DFT results

Q: What does PBEsol give for D022 Al3Ta?
A: The density of states within about 0.2 eV of the Fermi level is 0.157 states/eV per atom, the mean Fermi velocity is 3.501 10⁵ m/s, the shear modulus (Hill average) is 109.6 GPa, the Young's modulus (Hill average) is 260.4 GPa, the elastic constant C11 is 260.1 GPa and the elastic constant C12 is 102.6 GPa.

Q: What does LDA give for AlTi (No. 141)?
A: The volume is 15 Å³ per atom.

Q: What does PBEsol give for YKS2 (No. 166) (at 2 gigapascals)?
A: The shear modulus (Hill average) is 33.40 GPa, the Young's modulus (Hill average) is 83.67 GPa, the elastic constant C11 is 108.5 GPa, the elastic constant C12 is 31.54 GPa and the elastic constant C13 is 34.88 GPa.

Q: What does PBEsol give for InTi2C (No. 194) ((0001) biaxial strain, ε = +1%)?
A: The volume is 15 Å³ per atom.

Q: What does MEAM (force field) give for Al3Pt2 (No. 164) (+1% [0001] uniaxial strain, lateral dimensions fixed)?
A: The energy relative to the unstrained cell is 1.466 meV/atom and the uniaxial stress, positive in tension is 2.822 GPa.

Q: What does r²SCAN give for rocksalt NbC (+2.4% [110] uniaxial strain, lateral dimensions fixed)?
A: The lowest optical phonon at the zone centre (negative if imaginary) is 469.3 cm⁻¹.

Task: estimate the PBEsol result for C54-TiSi2.
Answer: longest distance from Si to its first shell of neighbours 2.768 Å

As measured, Mg0.5Zn0.5O (alloy, P63mc) has a band gap of 4.5 eV (film).
Q: What does GW (G0W0 from PBE) give for ordered Mg0.5Zn0.5O (No. 123)?
A: The calculated smallest direct gap is 4.603 eV.